chalcopyrite ZnSiAs2: calculated and measured properties

Pressure slope of the gap. Calculations give -24.9 meV/GPa with r²SCAN. In the lab it is 16 meV/GPa (300 K, absorption).

Lattice constant c. Calculations give 10.93 Å with GGA-PBEsol, 10.89 Å with r2SCAN+D4, 11.1 Å with B3LYP, 10.89 Å with r2SCAN+rVV10, 10.83 Å with LDA, 11.13 Å with RPBE, 10.92 Å with PBE0, 10.86 Å with r2SCAN0, 10.87 Å with r2SCAN+D3, 10.92 Å with HSE, 10.85 Å with HSEsol, 10.93 Å with r²SCAN, 11.26 Å with BLYP and 11.06 Å with GGA-PBE. Experiment gives 10.88 Å, 10.886 Å (chalcopyrite, 298 K) and 10.89 Å (chalcopyrite).

Direct gap. Calculations give 1.61 eV with HSE03, 0.98 eV with LDA, 1.41 eV with r2SCAN+D3(BJ)-ATM, 1.77 eV with HSE, 1.88 eV with GW (G₀W₀@HSE06), 1.73 eV with DD-RSH-CAM, 1.43 eV with r²SCAN, 2.42 eV with PBE0, 1.68 eV with GW (G₀W₀@r2SCAN), 1.96 eV with TASK, 1.57 eV with GW (G₀W₀@PBEsol), 1.77 eV with mBJ, 1.05 eV with WC and 0.89 eV with GGA-PBE. Experiment gives 2.12 eV (smallest direct gap, chalcopyrite, 300 K, A transition, pseudodirect material) and 2.13 eV (smallest direct gap, chalcopyrite, 298 K).